With GGA-PBEsol, we obtain for GaAl2P3 (I-4m2) (+2% biaxial strain in the (100) plane) (remark: without LO-TO splitting) a highest phonon wavenumber at q = 0 (without LO–TO splitting) of 438 cm-1. Calculations on MgSnO₂ (Imma) (-1.2% uniaxial deformation along [010]) with r2SCAN+D3(BJ) yield a distance from magnesium to the furthest atom in its first coordination sphere of 1.981 Å and an average Poisson strain of 0.486 %. Calculations on SnSSe (P-3m1) (-0.8% biaxial strain in the (0001) plane) with PET-OMat-S+D3(BJ) (machine-learned potential) yield a mean atomic volume of 24 Å^3/atom. Experiment gives GeSb4Te7 (amorphous) an optical gap of 0.5 eV (film, optical transmission). With rev-vdW-DF2, we obtain for trigonal GeSb₄Te₇ (remark: doubtful: the gap is so narrow that the bands may be crossed or inverted) a theoretical bandgap energy of 0.1 eV. With PBE+D3, we obtain for beta-Si₃N₄ (-0.75% uniaxial deformation along [0001]) a m_h* (harmonic average over directions) of 0.999 mₑ. With r²SCAN, we obtain for In₂AsP (P3m1) ((0001) biaxial strain, ε = +2%) a lattice strain Δd/d_0 of the (0001) planes of -1.006 %. With GGA-PBEsol, we obtain for ZrSi₂O₆ (C2) a m_e* of 0.60 mₑ. Experimentally, GdCu (Pm-3m) has a volume of 21.47 Å³/atom (diffraction). With GGA-PBE, we obtain for GdCu (Pm3̄m) a mean atomic volume of 22 Å^3/atom.